Simulation summary

- (001) Ca3 Cu4 Ge4 surface in Immm: RPBE E_ad of O using RPBE -0.80 eV
- Ga12 In8 La11 O48 Zr1 in F222: r²SCAN net spin moment 0.00 μB per atom
- (110) Au1 Ca2 Si3 surface in Fmmm: r²SCAN work function Φ 3.74 eV
- Cd1 S1 Sn1 in P2_1/m: r2SCAN+rVV10 mean atomic volume 24.9 Å3/atom
- OsAl in Pm-3m, (100) surface: r2SCAN+rVV10 surface energy 3.22 J m⁻²
- F4 K1 Sm1 in Pnma: r²SCAN mean atomic volume 14.6 Å3/atom; vs measured: volume 15.10 Å³/atom (diffraction)
- Ge2 Zn1 Zr1 in P4/mmm: r²SCAN E_form -0.29 eV per atom
- As1 Hf2 Zr1 in Cmcm: r²SCAN bulk modulus 131 GPa